Simulation summary

[DFT (PBEsol)] CdFeBa2 (R3m): mean atomic volume = 38.2 A^3/atom
[MS1] NbSiBi (P4/nmm): DOS near EF (about ±0.2 eV) = 0.261 states/eV per atom
[r2SCAN meta-GGA] InOs2Ta (Fm-3m): ρ = 17.36 g cm⁻³, average nearest-neighbor distance = 2.759 Å, unit-cell edge length a = 6.371 Å, average distance from the Os site to its 8 nearest neighbors = 2.759 Å
[TM] Zn2LaMg2 (I4/mmm): DOS near EF (about ±0.2 eV) = 0.827 states/eV per atom
[r2SCAN meta-GGA] Ba4N2HBr (R-3m): computed minimum direct band gap = 1.406 eV
[BEEF-vdW] AlB2-type hafnium diboride: mean atomic volume = 9.9 A^3/atom; vs expt.: volume = 9.90 Å³/atom (diffraction)
[DFT-LDA] titanium(IV) nitride (R-3m): C44 = 123.5 GPa, νH = 0.344, longitudinal sound velocity vl (polycrystalline) = 8.559 km s⁻¹, polycrystalline shear wave velocity = 4.170 km s⁻¹, Debye temperature ΘD from the average sound velocity = 657.8 K
[MACE-MPA-0+D3(BJ) (machine-learned potential)] ordered BaAgBiSe2.5S0.5 (Pm): polycrystalline shear wave velocity = 1.722 km s⁻¹, Debye temperature ΘD from the average sound velocity = 188.5 K
[r2SCAN meta-GGA] spinel V2MgO4, +0.8% [001] uniaxial strain (remark: not the ground state): DOS near EF (about ±0.4 eV) = 0.510 states/eV per atom, spin polarisation of the electronic states near the Fermi level = 99.58 %, largest atomic spin magnetic moment = 1.647 μB, total energy per atom referenced to zero strain = 0.115 meV/atom, uniaxial stress σ (positive in tension) = 0.436 GPa; vs expt.: V2MgO4 (Fd-3m): ordered moment = 0.47 μB (for V, the component along c, at a low temperature, by neutron diffraction, on a single crystal)
[DFT (PBEsol)] InZn2Y3 (P4/mmm): DOS near EF (about ±0.2 eV) = 0.878 states/eV per atom, Voigt–Reuss–Hill shear modulus = 35.34 GPa, modulus of elasticity (Hill average) = 89.97 GPa, C11 = 94.08 GPa, C12 = 46.51 GPa, C13 = 55.84 GPa
[optB88-vdW] AlCdSbSe (R3m), under biaxial strain of -3% in the (0001) plane, other dimensions fixed: total energy per atom referenced to zero strain = 19.77 meV/atom, direction-averaged in-plane stress σip (positive for tension) = -3.767 GPa
[PET-OMat-S (machine-learned potential)] beryllium oxide (F-43m), biaxial ε∥ = -1.5%, (001) plane: mean phonon thermal conductivity κph at a temperature of 300 K = 377.2 W/m·K, κL perpendicular to c at 300 K = 374.7 W/m·K, lattice thermal conductivity in the c direction at 300 K = 382.2 W/m·K, directionally averaged lattice thermal conductivity at 300 K without isotope scattering = 386.4 W/m·K; vs expt.: unstrained BeO (P63mc): thermal conductivity = 270 W/(m K) (ceramic, 298 to 573 K), thermal conductivity = 2.1 W/(cm K) (density 2.8 g/cm3); unstrained BeO (bromellite, P63mc): thermal conductivity = 370 W/(m K) (in the basal plane)
[r2SCAN+D3(BJ)-ATM] post-perovskite PtCaO3: mean atomic volume = 11.3 A^3/atom; vs expt.: volume = 11.40 Å³/atom (diffraction)
[MACE-MPA-0 (machine-learned potential)] Al2Nb2Zr (P4/mbm): formation energy = -0.30 eV per atom
[HSE06 hybrid DFT] Mg2SrN2 (P-3m1), +1.5% [1-100] uniaxial strain: computed band gap = 2.82 eV
[GAM] InCr2 (I4/mmm): DOS near EF (about ±0.2 eV) = 1.018 states/eV per atom, average vF = 2.424 10⁵ m/s
[CAM-B3LYP+SOC] Cd2GeSe4 (I-42m): computed minimum direct band gap = 4.592 eV
[r2SCAN meta-GGA] Ca2O2Cl3 (C2/m), -1% uniaxial strain along [100]: DOS near EF (about ±0.2 eV) = 0.641 states/eV per atom
[HISS] FeFrF6 (R-3): magnetic moment per atom = 0.38 μB per atom
[MACE-MPA-0 (machine-learned potential)] ZnCd4SSe4 (Imm2), +3% shear strain between [100] and [010]: total energy per atom referenced to zero strain = 0.660 meV/atom, shear stress component = 0.251 GPa
[revTPSS] LaMn2Ga2 (I4/mmm) (remark: not the ground state; doubtful: it includes the strain energy of another functional's geometry): formation energy = -0.23 eV per atom
[r2SCAN+SOC] PbZn2SeS3 (Cm): formation energy = -0.56 eV per atom
[PET-OMAD-S+D3(BJ) (machine-learned potential)] MgAu2SiSe2Te2 (C2): Voigt–Reuss–Hill shear modulus = 14.84 GPa, modulus of elasticity (Hill average) = 39.52 GPa, νH = 0.331, longitudinal sound velocity vl (polycrystalline) = 2.806 km s⁻¹, polycrystalline shear wave velocity = 1.409 km s⁻¹, Debye temperature ΘD from the average sound velocity = 163.4 K
[RS-DDH] CdAuCsSe2 (Cmme), biaxial ε∥ = +1.5%, (001) plane: computed minimum direct band gap = 3.566 eV